Computed values

[PBEsol] CoNi3Ge2Si2 (space group Pm): mean density of states in a window of roughly ±0.2 eV centred on EF = 0.297 states/eV per atom
[PBE] antifluorite Li2Te (space group Fm-3m), at 6 GPa: volume = 20 Å³/atom [measured: Li2Te (Fm-3m) at ambient pressure: volume = 22.93 Å³/atom (diffraction)]
[EAM (force field)] Zr3Ag (space group Pm-3m), (001) in-plane biaxial strain of -1.5%, no out-of-plane cell relaxation: E_strained − E_unstrained = 6.544 meV atom⁻¹, mean in-plane stress (negative in compression) = -3.329 GPa
[rVV10] 12R-lead diiodide: lattice constant a = 4.605 Å, c = 41.95 Å, ρ = 5.962 g cm⁻³, average nearest-neighbor distance ⟨dNN⟩ = 3.279 Å [measured: a = 4.557, c = 41.874 Å (diffraction); PbI2 (hexagonal, P-3m1): density = 6160 kg/m³ (298 K)]
[r2SCAN] Cr2FeRuN (space group P4/mmm): formation energy = 0.1 eV atom⁻¹
[PBE] C54 TiSi2 (space group Fddd), at 4 GPa: volume = 14 Å³/atom [measured: TiSi2 (Fddd) at ambient pressure: volume = 14.14 Å³/atom (diffraction)]
[SevenNet-l3i5 (machine-learned potential)] LuInGa2O6 (space group Cm): volume = 12 Å³/atom
[CHGNet 0.3.0 (machine-learned potential)] rock salt hafnium mononitride (space group Fm-3m): bulk modulus K = 248 GPa [measured: bulk modulus = 306 GPa (rock salt)]